Simulation summary

With Boltzmann equation in PET-OMat, on a structure that the potential relaxed and DFT didn't, we obtain for FeGeO$_3$F in No. 38 (temperature: 300, grain: 20) a wave-like tunneling fraction of κ$_L$ at 300 K from the Boltzmann transport equation with a machine learning potential of 1.25 %, a four-phonon scattering rate normalized to the total rate for heat-carrying phonons at 300 K (BTE with MLP force constants) of 4.9 %, a phonon MFP at 50% of cumulative κ$_L$ at 300 K from the Boltzmann transport equation with an MLIP of 30.5 nm, an aa component of the lattice thermal conductivity tensor at 300 K (phonon Boltzmann equation, ML interatomic potential) of 31.87 W m⁻¹ K⁻¹, a b-axis lattice thermal conductivity at 300 K (machine-learned interatomic potential, phonon BTE) of 14.01 W m⁻¹ K⁻¹ and a c-axis κ$_{lat}$ at 300 K from Boltzmann transport with a machine-learned force field of 6.91 W m⁻¹ K⁻¹.
Calculations on GaBO3 in R-3c (temperature: 300) with Boltzmann equation in PET-MAD, on a structure that the potential relaxed and DFT didn't yield a wave-like tunneling fraction of κ$_L$ at 300 K from the Boltzmann transport equation with a machine learning potential of 2.45 %, a four-phonon scattering rate normalized to the total rate for heat-carrying phonons at 300 K (BTE with MLP force constants) of 3.4 %, a phonon MFP at 50% of cumulative κ$_L$ at 300 K from the Boltzmann transport equation with an MLIP of 29.7 nm, an aa component of the lattice thermal conductivity tensor at 300 K (phonon Boltzmann equation, ML interatomic potential) of 14.95 W m⁻¹ K⁻¹, a b-axis lattice thermal conductivity at 300 K (machine-learned interatomic potential, phonon BTE) of 14.95 W m⁻¹ K⁻¹ and a c-axis κ$_{lat}$ at 300 K from Boltzmann transport with a machine-learned force field of 16.27 W m⁻¹ K⁻¹.
Calculations on TlBiTe$_2$ in No. 160 (temperature: 300) with Boltzmann equation in PET-MAD, on a structure that the potential relaxed and DFT didn't yield a wave-like tunneling fraction of κ$_L$ at 300 K from the Boltzmann transport equation with a machine learning potential of 12.72 %, a four-phonon scattering rate normalized to the total rate for heat-carrying phonons at 300 K (BTE with MLP force constants) of 18.8 %, a phonon MFP at 50% of cumulative κ$_L$ at 300 K from the Boltzmann transport equation with an MLIP of 6.7 nm, an aa component of the lattice thermal conductivity tensor at 300 K (phonon Boltzmann equation, ML interatomic potential) of 0.70 W m⁻¹ K⁻¹, a b-axis lattice thermal conductivity at 300 K (machine-learned interatomic potential, phonon BTE) of 0.70 W m⁻¹ K⁻¹ and a c-axis κ$_{lat}$ at 300 K from Boltzmann transport with a machine-learned force field of 0.55 W m⁻¹ K⁻¹.
Calculations on LiCu2VSe4 in P-42m (temperature: 300) with Boltzmann equation in PET-MAD, on a structure that the potential relaxed and DFT didn't yield a wave-like tunneling fraction of κ$_L$ at 300 K from the Boltzmann transport equation with a machine learning potential of 1.07 %, a four-phonon scattering rate normalized to the total rate for heat-carrying phonons at 300 K (BTE with MLP force constants) of 18.4 %, a phonon MFP at 50% of cumulative κ$_L$ at 300 K from the Boltzmann transport equation with an MLIP of 65.7 nm, an aa component of the lattice thermal conductivity tensor at 300 K (phonon Boltzmann equation, ML interatomic potential) of 7.07 W m⁻¹ K⁻¹, a b-axis lattice thermal conductivity at 300 K (machine-learned interatomic potential, phonon BTE) of 7.07 W m⁻¹ K⁻¹ and a c-axis κ$_{lat}$ at 300 K from Boltzmann transport with a machine-learned force field of 2.16 W m⁻¹ K⁻¹.
With Boltzmann equation in PET-MAD, on a structure that the potential relaxed and DFT didn't, we obtain for Bi$_6$CuRh$_7$Se$_{10}$ in No. 148 (temperature: 300) a wave-like tunneling fraction of κ$_L$ at 300 K from the Boltzmann transport equation with a machine learning potential of 18.33 %, a four-phonon scattering rate normalized to the total rate for heat-carrying phonons at 300 K (BTE with MLP force constants) of 10.2 %, a phonon MFP at 50% of cumulative κ$_L$ at 300 K from the Boltzmann transport equation with an MLIP of 27.2 nm, an aa component of the lattice thermal conductivity tensor at 300 K (phonon Boltzmann equation, ML interatomic potential) of 1.19 W m⁻¹ K⁻¹, a b-axis lattice thermal conductivity at 300 K (machine-learned interatomic potential, phonon BTE) of 1.19 W m⁻¹ K⁻¹ and a c-axis κ$_{lat}$ at 300 K from Boltzmann transport with a machine-learned force field of 1.09 W m⁻¹ K⁻¹.
In experiments on VO2 (P21/c), the thermal conductivity is 3.5 W/(m K) (polycrystal, 99% dense, 295 K, laser flash). With Boltzmann equation in PET-OMat, on a structure that the potential relaxed and DFT didn't, we obtain for VO2 in Pnma (temperature: 300) a wave-like tunneling fraction of κ$_L$ at 300 K from the Boltzmann transport equation with a machine learning potential of 3.95 %, a four-phonon scattering rate normalized to the total rate for heat-carrying phonons at 300 K (BTE with MLP force constants) of 5.6 %, a phonon MFP at 50% of cumulative κ$_L$ at 300 K from the Boltzmann transport equation with an MLIP of 37.0 nm, an aa component of the lattice thermal conductivity tensor at 300 K (phonon Boltzmann equation, ML interatomic potential) of 7.95 W m⁻¹ K⁻¹, a b-axis lattice thermal conductivity at 300 K (machine-learned interatomic potential, phonon BTE) of 9.30 W m⁻¹ K⁻¹ and a c-axis κ$_{lat}$ at 300 K from Boltzmann transport with a machine-learned force field of 15.74 W m⁻¹ K⁻¹.
As measured, AgSbS2 (alloy, Fm-3m) has a thermal conductivity of 0.4 W/(m K) (300 K). As measured, AgSbS2 (phase not stated) has a thermal conductivity of 0.5 W/(m K) (298 K). With Boltzmann equation in PET-OMat, on a structure that the potential relaxed and DFT didn't, we obtain for AgSbS$_2$ in No. 15 (temperature: 300) a wave-like tunneling fraction of κ$_L$ at 300 K from the Boltzmann transport equation with a machine learning potential of 31.50 %, a four-phonon scattering rate normalized to the total rate for heat-carrying phonons at 300 K (BTE with MLP force constants) of 23.0 %, a phonon MFP at 50% of cumulative κ$_L$ at 300 K from the Boltzmann transport equation with an MLIP of 8.7 nm, an aa component of the lattice thermal conductivity tensor at 300 K (phonon Boltzmann equation, ML interatomic potential) of 0.57 W m⁻¹ K⁻¹, a b-axis lattice thermal conductivity at 300 K (machine-learned interatomic potential, phonon BTE) of 0.46 W m⁻¹ K⁻¹ and a c-axis κ$_{lat}$ at 300 K from Boltzmann transport with a machine-learned force field of 0.51 W m⁻¹ K⁻¹.
With Boltzmann equation in PET-MAD, on a structure that the potential relaxed and DFT didn't, we obtain for La$_6$WO$_{12}$ in No. 148 (temperature: 300) a wave-like tunneling fraction of κ$_L$ at 300 K from the Boltzmann transport equation with a machine learning potential of 16.00 %, a four-phonon scattering rate normalized to the total rate for heat-carrying phonons at 300 K (BTE with MLP force constants) of 4.0 %, a phonon MFP at 50% of cumulative κ$_L$ at 300 K from the Boltzmann transport equation with an MLIP of 24.3 nm, an aa component of the lattice thermal conductivity tensor at 300 K (phonon Boltzmann equation, ML interatomic potential) of 2.67 W m⁻¹ K⁻¹, a b-axis lattice thermal conductivity at 300 K (machine-learned interatomic potential, phonon BTE) of 2.67 W m⁻¹ K⁻¹ and a c-axis κ$_{lat}$ at 300 K from Boltzmann transport with a machine-learned force field of 3.37 W m⁻¹ K⁻¹.
With Boltzmann equation in PET-MAD, on a structure that the potential relaxed and DFT didn't, we obtain for AgZn$_2$InSn$_2$Te$_8$ in No. 81 (temperature: 300) a wave-like tunneling fraction of κ$_L$ at 300 K from the Boltzmann transport equation with a machine learning potential of 3.22 %, a four-phonon scattering rate normalized to the total rate for heat-carrying phonons at 300 K (BTE with MLP force constants) of 11.7 %, a phonon MFP at 50% of cumulative κ$_L$ at 300 K from the Boltzmann transport equation with an MLIP of 66.5 nm, an aa component of the lattice thermal conductivity tensor at 300 K (phonon Boltzmann equation, ML interatomic potential) of 1.86 W m⁻¹ K⁻¹, a b-axis lattice thermal conductivity at 300 K (machine-learned interatomic potential, phonon BTE) of 1.86 W m⁻¹ K⁻¹ and a c-axis κ$_{lat}$ at 300 K from Boltzmann transport with a machine-learned force field of 2.23 W m⁻¹ K⁻¹.
With Boltzmann equation in PET-MAD, on a structure that the potential relaxed and DFT didn't, we obtain for defect chalcopyrite CdAl$_2$Te$_4$ in No. 82 (temperature: 300) a wave-like tunneling fraction of κ$_L$ at 300 K from the Boltzmann transport equation with a machine learning potential of 1.00 %, a four-phonon scattering rate normalized to the total rate for heat-carrying phonons at 300 K (BTE with MLP force constants) of 9.0 %, a phonon MFP at 50% of cumulative κ$_L$ at 300 K from the Boltzmann transport equation with an MLIP of 92.6 nm, an aa component of the lattice thermal conductivity tensor at 300 K (phonon Boltzmann equation, ML interatomic potential) of 3.61 W m⁻¹ K⁻¹, a b-axis lattice thermal conductivity at 300 K (machine-learned interatomic potential, phonon BTE) of 3.61 W m⁻¹ K⁻¹ and a c-axis κ$_{lat}$ at 300 K from Boltzmann transport with a machine-learned force field of 4.07 W m⁻¹ K⁻¹.
With Boltzmann equation in PET-MAD, on a structure that the potential relaxed and DFT didn't, we obtain for Pt2TiO6 in P42/mnm (temperature: 300, grain: 50) a wave-like tunneling fraction of κ$_L$ at 300 K from the Boltzmann transport equation with a machine learning potential of 1.10 %, a four-phonon scattering rate normalized to the total rate for heat-carrying phonons at 300 K (BTE with MLP force constants) of 3.9 %, a phonon MFP at 50% of cumulative κ$_L$ at 300 K from the Boltzmann transport equation with an MLIP of 86.2 nm, an aa component of the lattice thermal conductivity tensor at 300 K (phonon Boltzmann equation, ML interatomic potential) of 27.18 W m⁻¹ K⁻¹, a b-axis lattice thermal conductivity at 300 K (machine-learned interatomic potential, phonon BTE) of 27.18 W m⁻¹ K⁻¹ and a c-axis κ$_{lat}$ at 300 K from Boltzmann transport with a machine-learned force field of 34.06 W m⁻¹ K⁻¹.
Calculations on NaCu3Hf2O6 in C2/m (temperature: 300) with Boltzmann equation in PET-MAD, on a structure that the potential relaxed and DFT didn't yield a wave-like tunneling fraction of κ$_L$ at 300 K from the Boltzmann transport equation with a machine learning potential of 3.52 %, a four-phonon scattering rate normalized to the total rate for heat-carrying phonons at 300 K (BTE with MLP force constants) of 15.6 %, a phonon MFP at 50% of cumulative κ$_L$ at 300 K from the Boltzmann transport equation with an MLIP of 68.1 nm, an aa component of the lattice thermal conductivity tensor at 300 K (phonon Boltzmann equation, ML interatomic potential) of 5.53 W m⁻¹ K⁻¹, a b-axis lattice thermal conductivity at 300 K (machine-learned interatomic potential, phonon BTE) of 3.99 W m⁻¹ K⁻¹ and a c-axis κ$_{lat}$ at 300 K from Boltzmann transport with a machine-learned force field of 9.32 W m⁻¹ K⁻¹.
With Boltzmann equation in PET-OMat, on a structure that the potential relaxed and DFT didn't, we obtain for VPO4 in Cmcm (temperature: 300) a wave-like tunneling fraction of κ$_L$ at 300 K from the Boltzmann transport equation with a machine learning potential of 1.70 %, a four-phonon scattering rate normalized to the total rate for heat-carrying phonons at 300 K (BTE with MLP force constants) of 4.3 %, a phonon MFP at 50% of cumulative κ$_L$ at 300 K from the Boltzmann transport equation with an MLIP of 37.2 nm, an aa component of the lattice thermal conductivity tensor at 300 K (phonon Boltzmann equation, ML interatomic potential) of 18.90 W m⁻¹ K⁻¹, a b-axis lattice thermal conductivity at 300 K (machine-learned interatomic potential, phonon BTE) of 15.02 W m⁻¹ K⁻¹ and a c-axis κ$_{lat}$ at 300 K from Boltzmann transport with a machine-learned force field of 14.67 W m⁻¹ K⁻¹.
When Al2O3 (R-3c) is measured, the thermal conductivity is 0.3 W/(cm K) (corundum, in the basal plane, 298 K) and the thermal conductivity is 35 W/(m K) (α (sapphire), single crystal, along c). Calculations on alpha-Al$_2$O$_3$ (temperature: 300, grain: 20) with Boltzmann equation in PET-MAD, on a structure that the potential relaxed and DFT didn't yield a wave-like tunneling fraction of κ$_L$ at 300 K from the Boltzmann transport equation with a machine learning potential of 2.27 %, a four-phonon scattering rate normalized to the total rate for heat-carrying phonons at 300 K (BTE with MLP force constants) of 3.8 %, a phonon MFP at 50% of cumulative κ$_L$ at 300 K from the Boltzmann transport equation with an MLIP of 39.0 nm, an aa component of the lattice thermal conductivity tensor at 300 K (phonon Boltzmann equation, ML interatomic potential) of 29.97 W m⁻¹ K⁻¹, a b-axis lattice thermal conductivity at 300 K (machine-learned interatomic potential, phonon BTE) of 29.97 W m⁻¹ K⁻¹ and a c-axis κ$_{lat}$ at 300 K from Boltzmann transport with a machine-learned force field of 34.01 W m⁻¹ K⁻¹.
With Boltzmann equation in PET-MAD, on a structure that the potential relaxed and DFT didn't, we obtain for Sr$_3$B$_2$O$_6$ in No. 167 (temperature: 300) a wave-like tunneling fraction of κ$_L$ at 300 K from the Boltzmann transport equation with a machine learning potential of 41.14 %, a four-phonon scattering rate normalized to the total rate for heat-carrying phonons at 300 K (BTE with MLP force constants) of 19.4 %, a phonon MFP at 50% of cumulative κ$_L$ at 300 K from the Boltzmann transport equation with an MLIP of 1.5 nm, an aa component of the lattice thermal conductivity tensor at 300 K (phonon Boltzmann equation, ML interatomic potential) of 1.21 W m⁻¹ K⁻¹, a b-axis lattice thermal conductivity at 300 K (machine-learned interatomic potential, phonon BTE) of 1.21 W m⁻¹ K⁻¹ and a c-axis κ$_{lat}$ at 300 K from Boltzmann transport with a machine-learned force field of 1.02 W m⁻¹ K⁻¹.
Calculations on ZnInAl$_2$As$_3$Se in No. 25 (temperature: 300) with Boltzmann equation in PET-MAD, on a structure that the potential relaxed and DFT didn't yield a wave-like tunneling fraction of κ$_L$ at 300 K from the Boltzmann transport equation with a machine learning potential of 0.37 %, a four-phonon scattering rate normalized to the total rate for heat-carrying phonons at 300 K (BTE with MLP force constants) of 8.5 %, a phonon MFP at 50% of cumulative κ$_L$ at 300 K from the Boltzmann transport equation with an MLIP of 173.0 nm, an aa component of the lattice thermal conductivity tensor at 300 K (phonon Boltzmann equation, ML interatomic potential) of 17.70 W m⁻¹ K⁻¹, a b-axis lattice thermal conductivity at 300 K (machine-learned interatomic potential, phonon BTE) of 13.54 W m⁻¹ K⁻¹ and a c-axis κ$_{lat}$ at 300 K from Boltzmann transport with a machine-learned force field of 12.03 W m⁻¹ K⁻¹.
With Boltzmann equation in PET-MAD, on a structure that the potential relaxed and DFT didn't, we obtain for Zn2GaO2N in P63mc (temperature: 300) a wave-like tunneling fraction of κ$_L$ at 300 K from the Boltzmann transport equation with a machine learning potential of 0.23 %, a four-phonon scattering rate normalized to the total rate for heat-carrying phonons at 300 K (BTE with MLP force constants) of 9.7 %, a phonon MFP at 50% of cumulative κ$_L$ at 300 K from the Boltzmann transport equation with an MLIP of 235.0 nm, an aa component of the lattice thermal conductivity tensor at 300 K (phonon Boltzmann equation, ML interatomic potential) of 54.33 W m⁻¹ K⁻¹, a b-axis lattice thermal conductivity at 300 K (machine-learned interatomic potential, phonon BTE) of 54.33 W m⁻¹ K⁻¹ and a c-axis κ$_{lat}$ at 300 K from Boltzmann transport with a machine-learned force field of 43.75 W m⁻¹ K⁻¹.
With Boltzmann equation in PET-MAD, on a structure that the potential relaxed and DFT didn't, we obtain for RbNaCaI4 in Pnma (temperature: 300) a wave-like tunneling fraction of κ$_L$ at 300 K from the Boltzmann transport equation with a machine learning potential of 27.00 %, a four-phonon scattering rate normalized to the total rate for heat-carrying phonons at 300 K (BTE with MLP force constants) of 20.0 %, a phonon MFP at 50% of cumulative κ$_L$ at 300 K from the Boltzmann transport equation with an MLIP of 4.4 nm, an aa component of the lattice thermal conductivity tensor at 300 K (phonon Boltzmann equation, ML interatomic potential) of 0.26 W m⁻¹ K⁻¹, a b-axis lattice thermal conductivity at 300 K (machine-learned interatomic potential, phonon BTE) of 0.66 W m⁻¹ K⁻¹ and a c-axis κ$_{lat}$ at 300 K from Boltzmann transport with a machine-learned force field of 0.25 W m⁻¹ K⁻¹.
With Boltzmann equation in PET-MAD, on a structure that the potential relaxed and DFT didn't, we obtain for MgGa$_2$ZrN$_4$ in No. 156 (temperature: 300) a wave-like tunneling fraction of κ$_L$ at 300 K from the Boltzmann transport equation with a machine learning potential of 0.45 %, a four-phonon scattering rate normalized to the total rate for heat-carrying phonons at 300 K (BTE with MLP force constants) of 4.2 %, a phonon MFP at 50% of cumulative κ$_L$ at 300 K from the Boltzmann transport equation with an MLIP of 77.0 nm, an aa component of the lattice thermal conductivity tensor at 300 K (phonon Boltzmann equation, ML interatomic potential) of 38.12 W m⁻¹ K⁻¹, a b-axis lattice thermal conductivity at 300 K (machine-learned interatomic potential, phonon BTE) of 38.12 W m⁻¹ K⁻¹ and a c-axis κ$_{lat}$ at 300 K from Boltzmann transport with a machine-learned force field of 19.17 W m⁻¹ K⁻¹.
Calculations on Ag$_2$GeTe$_3$ in No. 36 (temperature: 300) with Boltzmann equation in PET-MAD, on a structure that the potential relaxed and DFT didn't yield a wave-like tunneling fraction of κ$_L$ at 300 K from the Boltzmann transport equation with a machine learning potential of 12.67 %, a four-phonon scattering rate normalized to the total rate for heat-carrying phonons at 300 K (BTE with MLP force constants) of 21.6 %, a phonon MFP at 50% of cumulative κ$_L$ at 300 K from the Boltzmann transport equation with an MLIP of 28.7 nm, an aa component of the lattice thermal conductivity tensor at 300 K (phonon Boltzmann equation, ML interatomic potential) of 0.62 W m⁻¹ K⁻¹, a b-axis lattice thermal conductivity at 300 K (machine-learned interatomic potential, phonon BTE) of 0.77 W m⁻¹ K⁻¹ and a c-axis κ$_{lat}$ at 300 K from Boltzmann transport with a machine-learned force field of 0.71 W m⁻¹ K⁻¹.
With Boltzmann equation in PET-MAD, on a structure that the potential relaxed and DFT didn't, we obtain for RbHgAlSe$_3$ in No. 14 (temperature: 300) a wave-like tunneling fraction of κ$_L$ at 300 K from the Boltzmann transport equation with a machine learning potential of 37.00 %, a four-phonon scattering rate normalized to the total rate for heat-carrying phonons at 300 K (BTE with MLP force constants) of 15.0 %, a phonon MFP at 50% of cumulative κ$_L$ at 300 K from the Boltzmann transport equation with an MLIP of 4.0 nm, an aa component of the lattice thermal conductivity tensor at 300 K (phonon Boltzmann equation, ML interatomic potential) of 0.24 W m⁻¹ K⁻¹, a b-axis lattice thermal conductivity at 300 K (machine-learned interatomic potential, phonon BTE) of 0.16 W m⁻¹ K⁻¹ and a c-axis κ$_{lat}$ at 300 K from Boltzmann transport with a machine-learned force field of 0.50 W m⁻¹ K⁻¹.
Calculations on HfW2Be2C4 in R-3m (temperature: 300) with Boltzmann equation in PET-MAD, on a structure that the potential relaxed and DFT didn't yield a wave-like tunneling fraction of κ$_L$ at 300 K from the Boltzmann transport equation with a machine learning potential of 0.29 %, a four-phonon scattering rate normalized to the total rate for heat-carrying phonons at 300 K (BTE with MLP force constants) of 12.7 %, a phonon MFP at 50% of cumulative κ$_L$ at 300 K from the Boltzmann transport equation with an MLIP of 95.4 nm, an aa component of the lattice thermal conductivity tensor at 300 K (phonon Boltzmann equation, ML interatomic potential) of 48.08 W m⁻¹ K⁻¹, a b-axis lattice thermal conductivity at 300 K (machine-learned interatomic potential, phonon BTE) of 48.08 W m⁻¹ K⁻¹ and a c-axis κ$_{lat}$ at 300 K from Boltzmann transport with a machine-learned force field of 16.17 W m⁻¹ K⁻¹.
Calculations on Cs$_2$Ba$_7$O$_{16}$ in No. 2 (temperature: 300) with Boltzmann equation in PET-MAD, on a structure that the potential relaxed and DFT didn't yield a wave-like tunneling fraction of κ$_L$ at 300 K from the Boltzmann transport equation with a machine learning potential of 22.40 %, a four-phonon scattering rate normalized to the total rate for heat-carrying phonons at 300 K (BTE with MLP force constants) of 6.2 %, a phonon MFP at 50% of cumulative κ$_L$ at 300 K from the Boltzmann transport equation with an MLIP of 19.1 nm, an aa component of the lattice thermal conductivity tensor at 300 K (phonon Boltzmann equation, ML interatomic potential) of 1.62 W m⁻¹ K⁻¹, a b-axis lattice thermal conductivity at 300 K (machine-learned interatomic potential, phonon BTE) of 1.53 W m⁻¹ K⁻¹ and a c-axis κ$_{lat}$ at 300 K from Boltzmann transport with a machine-learned force field of 1.37 W m⁻¹ K⁻¹.
With Boltzmann equation in PET-MAD, on a structure that the potential relaxed and DFT didn't, we obtain for OsP$_2$ in No. 58 (temperature: 300) a wave-like tunneling fraction of κ$_L$ at 300 K from the Boltzmann transport equation with a machine learning potential of 0.20 %, a four-phonon scattering rate normalized to the total rate for heat-carrying phonons at 300 K (BTE with MLP force constants) of 2.2 %, a phonon MFP at 50% of cumulative κ$_L$ at 300 K from the Boltzmann transport equation with an MLIP of 176.2 nm, an aa component of the lattice thermal conductivity tensor at 300 K (phonon Boltzmann equation, ML interatomic potential) of 36.39 W m⁻¹ K⁻¹, a b-axis lattice thermal conductivity at 300 K (machine-learned interatomic potential, phonon BTE) of 37.64 W m⁻¹ K⁻¹ and a c-axis κ$_{lat}$ at 300 K from Boltzmann transport with a machine-learned force field of 35.46 W m⁻¹ K⁻¹.